First-principles data

With PBEsol, we obtain for MgPb₃SnS₅ in R3m a volume of 23.6 A^3/atom.
With PBEsol, we obtain for HfZr₃Si₂C₆ in P3m1 a volume of 14.1 A^3/atom.
With PBEsol, we obtain for Ni₉In₂GaN₃ in P3̄m1 a volume of 10.9 A^3/atom.
With PBEsol, we obtain for Na2Ga2SeTe3 in Fmm2 (-2.4% biaxial strain in the (010) plane) a volume of 25.6 A^3/atom.
Calculations on RuTi2O6 in P312 (+1.5% biaxial strain in the (0001) plane) with PET-OMat-S (machine-learned potential) yield a volume of 10.7 A^3/atom.
Calculations on BaVSe₃ in Pm3̄m with r2SCAN yield a volume of 25.1 A^3/atom. Measurements on BaVSe3 (P63/mmc) find a volume of 24.87 Å³/atom (diffraction).
Calculations on YBa2Ag3O6 in P4/mmm (at 12 GPa) with r2SCAN-L yield a volume of 15.4 A^3/atom.
With HSE06, we obtain for BaFePtP₂ in F222 a volume of 20.3 A^3/atom.
With PBEsol, we obtain for WTi₂IrO₈ in Cmm2 (ε_[001] = +0.75%, uniaxial) a volume of 10.7 A^3/atom.
Calculations on In5N3As2 in C2 with PBEsol yield a volume of 19.6 A^3/atom.
Calculations on Ta₂Nb₂SiC₂ in R3m (R3m ordered phase, 14% dissimilar pairs) with PBEsol yield a volume of 13.8 A^3/atom.
Calculations on CrGaF₆ in P3̄ with HSE06 yield a volume of 12.3 A^3/atom.